NbHfO4 (space group R-3m, #166), uniaxial strain ε = +3.6% along [0001]; CHGNet 0.3.0 (machine-learned potential); volume: 10.9 Å³/atom
CsCl-type YAu; DFT (PBE); volume: 23.4 Å³/atom; vs experiment: volume 22.54 Å³/atom (diffraction)
SnPbHf2O6 (space group Amm2); DFT-LDA; volume: 13.7 Å³/atom
GeSi2N4 (space group P21/m), -1.6% uniaxial strain along [010]; DFT (PBEsol); volume: 11.0 Å³/atom
Ga2InSb3 (space group I-4m2, #119); DFT (PBEsol); volume: 30.6 Å³/atom
Ga4As3F3 (space group C2); PET-MAD-S 1.6 (machine-learned potential); volume: 18.7 Å³/atom
scandium oxide (Sc2O3) (space group R3m, #160); CHGNet 0.3.0 (machine-learned potential); volume: 12.5 Å³/atom; vs experiment: Sc2O3 (Ia-3): volume 11.80 Å³/atom (diffraction)
Al3Rh (space group Pm-3m, #221); WC; volume: 14.2 Å³/atom
SnSi5C6 (space group Cm, #8), biaxial ε∥ = -2.4%, (001) plane; MACE-MPA-0 (machine-learned potential); volume: 11.1 Å³/atom
ordered MgS0.8Te0.2 (space group R3m, #160); PET-MAD-S 1.6 (machine-learned potential); volume: 24.6 Å³/atom
Cu2Ni (space group I4/mmm, #139); DFT (PBEsol); volume: 11.0 Å³/atom
In6Sn (space group C2/m), +0.75% biaxial strain in the (001) plane; DFT (PBEsol); volume: 26.0 Å³/atom
CuNaSe (space group P4/nmm, #129); PET-OMat-S (machine-learned potential); volume: 19.2 Å³/atom; vs experiment: volume 19.11 Å³/atom (diffraction)
AlGa2As3 (space group I-4m2, #119); DFT-LDA; volume: 22.3 Å³/atom
ordered In0.5Ga0.5P0.5As0.5 (space group Cm, #8); MACE-MPA-0 (machine-learned potential); volume: 25.2 Å³/atom
ordered PbS0.5Se0.5 (space group R-3m, #166), biaxial ε∥ = +0.75%, (0001) plane; PET-MAD-S 1.6 (machine-learned potential); volume: 28.3 Å³/atom